DFT results

## Bi3Sr [Pm-3m]
r2SCAN+rVV10 results
volume: 31.6 Å³/atom

## HgCsBr3 [Pm-3m]
r2SCAN meta-GGA results
density: 5.42 g/cm³
energy above competing phases: 27 meV/atom
cohesive energy: 2.20 eV/atom
states at Fermi level: 0.14 per eV per atom

## AgCs2SbCl6 [P4/mmm]
HSE06 hybrid DFT results
calculated least direct gap: 0.79 eV

## Al2Mn3O8 [P-1]
r2SCAN meta-GGA results
largest atomic moment: 3.16 μB
magnetisation: 0.00 T
lead of parallel spins over the best other order: -22 meV per magnetic atom

## SiN [Cmc21]
r2SCAN meta-GGA results
volume: 12.6 Å³/atom

## orthorhombic SnSrO3 [Pnma]
DFT (PBE) results
volume: 13.7 Å³/atom
experiment: volume 13.13 Å³/atom (diffraction)

## Cu3Au2O6 [C2]
r2SCAN meta-GGA results
volume: 12.7 Å³/atom

## SrCs2F4 [I4/mmm]
HSE06 hybrid DFT results
volume: 24.4 Å³/atom

## Ti2Lu2Ba4O11 [R32]
HSE06 hybrid DFT results
magnetic moment: 0.00 μB/atom

## PdErGe [Pnma]
DFT (PBE) results
formation energy: -0.97 eV/atom

## Cu3Ge3Si5As9 [P2]
r2SCAN meta-GGA results
magnetic moment: 0.00 μB/atom

## TlBa2K [Fm-3m]
r2SCAN meta-GGA results
density: 4.84 g/cm³
energy above competing phases: 146 meV/atom
cohesive energy: 1.91 eV/atom
states at Fermi level: 0.65 per eV per atom

## inverse spinel Fe2NiO4 [Imma]
r2SCAN+U results
splitting of the conduction edge between the spins: 0.67 eV

## Sc2MgNa2S5 [R3m]
r2SCAN+rVV10 results
density: 2.71 g/cm³
energy above competing phases: 32 meV/atom
cohesive energy: 4.72 eV/atom

## NiHfBC [Cmcm]
r2SCAN meta-GGA results
density: 10.25 g/cm³
energy above competing phases: 237 meV/atom
cohesive energy: 6.68 eV/atom
states at Fermi level: 0.49 per eV per atom

## YNiPtSi2 [P4/nmm]
r2SCAN meta-GGA results
density: 8.23 g/cm³
cohesive energy: 5.76 eV/atom
states at Fermi level: 0.485 per eV per atom

## Ce2PTe [R-3m]
DFT (PBE) results
magnetic moment: 0.00 μB/atom

## Ir6Os2HfSc [Amm2]
r2SCAN meta-GGA results
magnetic moment: 0.00 μB/atom

## Li2Sr3Zn2P4 [P-3m1]
r2SCANh results
magnetic moment: 0.00 μB/atom

## K2COS2·2H2O [P1]
r2SCAN meta-GGA results
calculated band gap: 2.98 eV

## RuMo2Se4 [P-1], no spin
r2SCAN meta-GGA results
volume: 21.8 Å³/atom

## PdLaTe [P4/nmm]
DFT (PBE) results
formation energy: -1.01 eV/atom

## Pb3GeO5 [P1]
r2SCAN+rVV10 results
calculated band gap: 2.73 eV

## WOsNaO6 [P21/m]
r2SCAN+rVV10 results
volume: 11.9 Å³/atom